Task: estimate the r²SCAN result for triclinic Ba$_{3}$Fe$_{3}$N$_{5}$ (#2).
Answer: magnetic moment per atom 0.00 Bohr magnetons per atom

Task: estimate the r²SCAN+rVV10 result for δ-strontium metasilicate.
Answer: shear modulus G 38 GPa and Young's modulus (Y) 97 GPa

Q: What does HSE give for CdZn4Te4S (Imm2)?
A: The theoretical bandgap is 1.95 eV.

Task: estimate the r²SCAN+rVV10 result for monoclinic Cu$_{2}$In$_{2}$SeS$_{3}$ (#5).
Answer: E$_{f}$ -0.61 eV per atom

Task: estimate the r²SCAN0 result for triclinic Sr$_{24}$Hf$_{5}$VO$_{36}$ (#2) (remark: the magnetic order is undecided).
Answer: site magnetic moment (max.) 0.79 μ_B and volume magnetization μ$_{0M}$ 0.01 T

Task: estimate the r²SCAN result for Li3DyPd8Sn4 (Pm-3m, cubic).
Answer: volume per atom 16.6 Å³ per atom

Q: What does HSE give for tetragonal HgCdTe$_{2}$ (#115)?
A: The theoretical minimum vertical gap between the valence and conduction bands is 0.72 eV and the theoretical E$_{g}$ (with SOC) is 0.42 eV.

Task: estimate the r²SCAN+rVV10 result for orthorhombic Ag$_{2}$PbSeS$_{2}$ (#36).
Answer: volume per atom 26.1 Å³ per atom

Task: estimate the r²SCAN+U, scaled to measurement result for monoclinic CdAl$_{2}$Br$_{8}$ (cadmium tetrabromoaluminate) (#7).
Answer: Mn²⁺ emission energy (r2SCAN+U) 2.07 eV

Task: estimate the HSE result for BN (F-43m).
Answer: volume per atom 5.8 Å³ per atom
When it is measured, the volume is 5.91 Å³/atom (diffraction).

Task: estimate the GGA-PBEsol result for the (10-10) surface of kotulskite (PdTe) (P63/mmc).
Answer: WF 4.81 eV

Q: What does r²SCAN give for arsenopyrite iron arsenide sulfide (100) (NSP calculation)?
A: The E$_{surf}$ is 1.27 J m⁻².

Task: estimate the r²SCAN result for half-Heusler HfNiPb (NSP calculation).
Answer: ρ$_{calc}$ 12.62 g/cm^3 and energy of cohesion 5.01 eV per atom

Q: What does r²SCAN give for tetragonal Hf$_{4}$NbC$_{4}$ (#87)?
A: The shear modulus G is 142 GPa and the Young's modulus (Y) is 348 GPa.

Q: What does r²SCAN+rVV10, against HSE06's band edges give for Cr on In's site in wurtzite InSb (P63mc)?
A: The acceptor energy level E$_{A}$ measured from the top of the valence band is 0.30 eV and the ionization energy of the deepest defect level, measured from the nearer band edge is 0.07 eV.

Q: What does r²SCAN give for orthorhombic AgMg$_{2}$InSe$_{4}$ (010) (#31)?
A: The E$_{surf}$ is 0.42 J m⁻².